Computed values

Within LAK, SrMo2Si2C in P4/mmm is found to have a DOS near E<sub>F</sub> (about ±0.2 eV) of 0.391 states/eV per atom.
Ru1 W3 in #221 was studied in MS0, where its DOS near E<sub>F</sub> (about ±0.2 eV) equals 0.898 states/eV per atom and its Fermi velocity averaged over the Fermi surface equals 6.190 10⁵ m/s.
Ge1 Ni1 Pt1 Si1 in #26 was studied in HISS, where its DOS near E<sub>F</sub> (about ±0.2 eV) equals 0.158 states/eV per atom.
Within HSE06, ordered MnIn<sub>0.5</sub>Ga<sub>0.5</sub> in #123 (in the Ti<sub>2</sub>InGa lattice) is found to have a DOS near E<sub>F</sub> (about ±0.2 eV) of 0.339 states/eV per atom, a spin polarization ratio near the Fermi energy of -17.87 % and a maximum local spin moment of 4.290 Bohr magnetons.
Ga2 Ti1 Zn1 in #123 (in the MgTiGa<sub>2</sub> lattice) was studied in LDA, where its DOS near E<sub>F</sub> (about ±0.2 eV) equals 0.314 states/eV per atom and its Fermi velocity averaged over the Fermi surface equals 6.434 10⁵ m/s.
Within optB88-vdW, ordered Zr<sub>1.5</sub>Ti<sub>0.5</sub>PS<sub>2</sub> in #6 is found to have a DOS near E<sub>F</sub> (about ±0.2 eV) of 0.461 states/eV per atom.
Cu1 Ni4 W1 in #216 was studied in optB86b-vdW, where its DOS near E<sub>F</sub> (about ±0.2 eV) equals 0.963 states/eV per atom.
Within HSE06, delta-Pd2Al3 in P-3m1 is found to have a DOS near E<sub>F</sub> (about ±0.2 eV) of 0.199 states/eV per atom.
Al2 Pd1 in #225 ([110]–[001] shear strain: +2.25%) was studied in HSE06, where its DOS near E<sub>F</sub> (about ±0.2 eV) equals 0.328 states/eV per atom, its Fermi velocity averaged over the Fermi surface equals 12.40 10⁵ m/s, its energy relative to the unstrained structure equals 1.512 meV atom⁻¹ and its shear stress component equals 1.145 GPa.
Within HSE06, Bi2 Sn1 Zn1 in #122 (under uniaxial strain of +1.5% in the [001] direction, other dimensions fixed) is found to have a DOS near E<sub>F</sub> (about ±0.2 eV) of 0.025 states/eV per atom, an energy relative to the unstrained structure of 1.420 meV atom⁻¹ and a uniaxial stress (+ tensile, − compressive) of 0.858 GPa.
Within r²SCAN, CaScSe2 in R-3m (on the lattice of CaYSe2) is found to have a DOS near E<sub>F</sub> (about ±0.2 eV) of 0.569 states/eV per atom, a Fermi velocity averaged over the Fermi surface of 4.004 10⁵ m/s, a direction-averaged Drude plasma frequency of 3.610 eV, a bare in-plane plasma frequency ω<sub>p</sub>,ab of 3.943 eV, an intraband plasma energy for polarisation parallel to the c axis of 2.828 eV and a direction-averaged ρλ of 18.47 10⁻¹⁶ Ω m².
Cu1 Mo1 Nb1 Ti1 in #216 (biaxial ε<sub>∥</sub> = +0.5%, (001) plane) was studied in r²SCAN, where its DOS near E<sub>F</sub> (about ±0.2 eV) equals 0.946 states/eV per atom, its Fermi velocity averaged over the Fermi surface equals 3.465 10⁵ m/s, its energy relative to the unstrained structure equals 0.359 meV atom⁻¹ and its average in-plane stress (σ<sub>xx</sub> + σ<sub>yy</sub>)/2 (tensile > 0) equals 0.859 GPa.
Within TASK, Ag2 Al2 Mg1 in #12 (biaxial ε<sub>∥</sub> = +1.2%, (001) plane) is found to have a DOS near E<sub>F</sub> (about ±0.2 eV) of 0.227 states/eV per atom.
Within r²SCAN, CoNi3 in R-3m is found to have a DOS near E<sub>F</sub> (about ±0.2 eV) of 1.056 states/eV per atom, a Fermi velocity averaged over the Fermi surface of 3.474 10⁵ m/s, a spin polarization ratio near the Fermi energy of -73.85 % and a maximum local spin moment of 1.954 Bohr magnetons. When CoNi3 (alloy, Fm-3m) is measured, the ordered moment is 1.9 μB (for Co, neutron diffuse scattering).
Within BLYP, C4 Si2 Ta1 W1 in #156 is found to have a DOS near E<sub>F</sub> (about ±0.2 eV) of 0.354 states/eV per atom.
yttrium monotelluride in #129 (in the ScTe lattice) was studied in optB88-vdW, where its DOS near E<sub>F</sub> (about ±0.2 eV) equals 0.486 states/eV per atom and its Fermi velocity averaged over the Fermi surface equals 5.308 10⁵ m/s.